Simulation summary

rhombohedral Cr2S3 [R-3c] by r2SCAN+rVV10 => density ρ 3.93 g/cm^3, atomisation energy per atom 4.40 eV/atom [experiment: Cr2S3 (hexagonal): density 3.8 g/cm³ (298 K); Cr2S3 (phase not stated): cohesive energy 4.05 eV per atom (heats of formation)]
YbPdAl [Pnma] by PBEsol, at 300 K with vibrations => vibrationally corrected PBEsol equilibrium volume at room temperature 19.42 Å3/atom
tetragonal CaPdF4 [I4/mcm] by r2SCAN => shear modulus 35 GPa, elastic modulus (E) 92 GPa
cubic AuBe [Pm-3m] by r2SCAN => magnetic moment 0.00 Bohr magnetons per atom
monoclinic AuVO3 [C2/m] by r2SCAN+rVV10 => frequency of the lowest Γ-point optical mode 53 cm^-1, highest phonon frequency at Γ with the non-analytical term correction 955 cm^-1
monoclinic ThTeO5 [C2/c] by r2SCAN => maximum eigenvalue of the hole effective-mass tensor 4.79 m_e, VB1–VB2 splitting at the VBM 0.35 eV, minimum interband spacing to the next-higher band over near-edge electron states 1.58 eV, closest approach in energy of the top valence band to the next lower band around the VBM 0.15 eV, abs(Ec↑ − Ec↓) 0.00 eV, depth of the highest opposite-spin valence state below the valence band maximum 0.00 eV
CICl3 [R3m] by r2SCAN+D4 => V/N 31.9 Å3/atom
β-Ag2HgI4 by HSE06 => computed energy band gap 2.20 eV [experiment: Ag2HgI4 (I-4): band gap 2.45 eV (nanostructure, diffuse reflectance)]